DFT results

TaCo4Al3 [I4/mmm] was studied in PBEsol, where its lattice constant a equals 4.085 Å, its lattice constant c equals 11.55 Å, its density equals 8.574 g/cm³ and its mean distance to the nearest neighbour equals 2.483 Å.
Within LDA, Co3NiCu2 [P4mm] is found to have a magnetic moment of 0.87 μB/atom.
Within HSE06, Ti4AuIn3 [P4/mmm] (remark: doubtful: it includes the strain energy of another functional's geometry) is found to have a formation energy of -0.24 eV/atom.
Within MACE-MPA-0 (machine-learned potential), GaVO4 [Cmcm] is found to have a shear modulus (Hill average) of 50.28 GPa, a Young's modulus (Hill average) of 126.6 GPa, a Poisson's ratio (Hill average) of 0.259, a longitudinal speed of sound in a polycrystal of 6.094 km/s, a transverse speed of sound in a polycrystal of 3.477 km/s and an elastic Debye temperature of 498.5 K.
Sc4CSeS2 [Cccm] was studied in PET-OMAD-S (machine-learned potential), where its formation energy equals -1.58 eV/atom.
Within r2SCAN, As2O2Te [I4/mmm] (remark: without LO-TO splitting) is found to have a highest zone-center phonon of 381 cm-1.
Ti4Co3 [R-3] was studied in optPBE-vdW, where its density of states within about 0.4 eV of the Fermi level equals 1.178 states/eV per atom, its spin polarisation near the Fermi level equals 7.36 % and its largest spin moment on one atom equals 0.464 μB.
In2Ga3As5 [Imm2] (+2% biaxial strain in the (001) plane) was studied in GFN1-xTB (tight binding), where its energy relative to the unstrained cell equals 4.432 meV/atom and its mean in-plane stress, positive in tension equals 1.413 GPa.
Within PBEsol, In3BAs2Sb2 [Pmm2] (remark: without LO-TO splitting) is found to have a highest zone-center phonon of 458 cm-1.
Within SevenNet-l3i5 (machine-learned potential), Ag2HfSeO6 [R3] is found to have an elastic constant C11 of 158.8 GPa, an elastic constant C12 of 93.06 GPa, an elastic constant C13 of 42.33 GPa, an elastic constant C33 of 88.03 GPa and an elastic constant C44 of -8.81 GPa.
Within rVV10, C12H14Cl2P2O8 [P-1] is found to have a formation energy of -0.09 eV/atom.
Within r2SCAN, Ta6V2Pt [Immm] is found to have a density of states within about 0.2 eV of the Fermi level of 0.805 states/eV per atom.
Within vdW-DF-cx, MnP-type WP (+5.4% shear deformation between [001] and [100]) is found to have a density of states within about 0.2 eV of the Fermi level of 0.408 states/eV per atom.
Mg3Sn2S2Te3 [R3m] was studied in PET-OMat-S (machine-learned potential) (remark: without LO-TO splitting), where its highest zone-center phonon equals 272 cm-1.
AsNO [I2_12_12_1] (same cell size and shape as PNO) was studied in SevenNet-l3i5 (machine-learned potential), where its shear modulus (Hill average) equals 18.92 GPa, its Young's modulus (Hill average) equals 52.36 GPa, its Poisson's ratio (Hill average) equals 0.384, its longitudinal speed of sound in a polycrystal equals 4.726 km/s, its transverse speed of sound in a polycrystal equals 2.052 km/s and its elastic Debye temperature equals 294.0 K.
TaV2Nb2Si10 [I4/mmm] (at 2.5 GPa) was studied in r2SCAN, where its lattice constant a equals 3.195 Å, its lattice constant c equals 40.02 Å, its density equals 6.093 g/cm³, its mean distance to the nearest neighbour equals 2.561 Å, its shortest distance from V to its first shell of neighbours equals 2.537 Å and its longest distance from V to its first shell of neighbours equals 2.583 Å.
Within HSE12s, zircon LuVO4 is found to have a computed smallest direct gap of 4.834 eV. Experiment gives it a band gap of 3.79 eV (normal-incidence reflectance maximum).
Ag2PF8 [C2/m] was studied in rev-vdW-DF2, where its density equals 4.349 g/cm³, its mean distance to the nearest neighbour equals 1.838 Å, its lattice constant a equals 9.424 Å, its lattice constant b equals 7.375 Å, its lattice constant c equals 4.380 Å and its β of the conventional cell equals 90.44 °.
Within HSE12, Cu7Ag [Fm-3m] is found to have a computed band gap of 0.00 eV.
Within SevenNet-0 (machine-learned potential), Pb2ZnTe3 [Immm] is found to have a lowest optical phonon at the zone centre (negative if imaginary) of -83.20 cm⁻¹.
BaZnGa2Al [I-4m2] was studied in LDA, where its density of states within about 0.2 eV of the Fermi level equals 0.345 states/eV per atom.
Within HSE06, InAl3SbAs3 [P3m1] (-1% biaxial strain in the (0001) plane) is found to have a volume of 25.3 Å³/atom.
RhCo6Pt [P4/mmm] (ε_biax = -4.5% in the (100) plane) was studied in PBEsol, where its volume equals 11.2 Å³/atom.
MgSnO2 [Pmmn] was studied in HSE06@PBE, where its computed band gap equals 2.43 eV.
Within r2SCAN, CeZnCd [P6_3/mmc] (same cell size and shape as CeZnIn) is found to have a computed band gap of 0.00 eV.
Within PBEsol, Pt2Ru2GeSi3 [Pm] (same cell size and shape as Pt2Ni2GeSi3) is found to have a density of states within about 0.2 eV of the Fermi level of 0.579 states/eV per atom.
A 2D sheet of GeSeTe (under an in-plane biaxial strain of +0.5%) was studied in SevenNet-0 (machine-learned potential), where its lowest optical phonon at the zone centre (negative if imaginary) equals 63.19 cm⁻¹.
GeBi2S2Te2 [Pmm2] was studied in r2SCAN, where its lattice constant a equals 5.859 Å, its lattice constant b equals 6.068 Å, its lattice constant c equals 12.25 Å, its density equals 6.177 g/cm³, its mean distance to the nearest neighbour equals 2.650 Å and its shortest distance from S to its first shell of neighbours equals 2.261 Å.
IrRh6Zn [P4/mmm] was studied in PBEsol, where its volume equals 13.5 Å³/atom.
TiNbAs [P4/nmm] was studied in HSE06, where its volume equals 16.2 Å³/atom.
Mg3AuIn2 [P4/mmm] was studied in PBEsol, where its density of states within about 0.2 eV of the Fermi level equals 0.359 states/eV per atom.
BaCuPS4 [I-4] was studied in LAK (remark: doubtful), where its hole mass (harmonic mean over directions) equals 3.174 m_e.